crystal & symmetry & system & functional & result & observed \\
\hline
HfZr6TiN8 & #10 & -3% uniaxial strain along [010] & r²SCAN & volume 11.5 Å³/atom & - \\
rock-salt LaSe & Fm-3m & - & GGA-PBE & bulk modulus 70 GPa & bulk modulus 74 GPa (powder, synchrotron X-ray diffraction in a diamond anvil cell) \\